Computed values

| formula | symmetry | functional | ΔEf [eV per atom] | experiment |
|---|---|---|---|---|
| PtSnBi | P2/m | r²SCAN | -0.33 | - |
| BaY₂Se₃ | P3̄m1 | r²SCAN+rVV10 | -2.15 | - |
| BaNi₂Ge₂ | I4/mmm | r²SCAN | -0.49 | - |
| Ca₂MgAg₃ | P6₃/mmc | r²SCAN | -0.25 | - |
| ZrRuH₃ | Cmcm | r²SCAN+rVV10 | -0.47 | - |
| Co₈PdGe₈Te₇ | P1 | r²SCAN | -0.04 | - |
| SrCoAl₄ | Pmma | r²SCAN | -0.36 | - |
| AgZn₃InS₅ | P1 | r²SCAN | -0.81 | - |
| BaGaN | C2/m | r²SCANh | -0.61 | - |
| Co2Te3O8 | C2/c | r²SCAN+U | -1.26 | formation enthalpy = -1514 kJ/mol (powder, 298.15 K, acid-solution calorimetry in 5 N HCl) |
| CaB₂C₂ | I4/mcm | HSE06+D3 | -0.41 | - |
| Sr₇Cu₁₆MgO₂₄ | Cm | r²SCAN+U | -1.54 | - |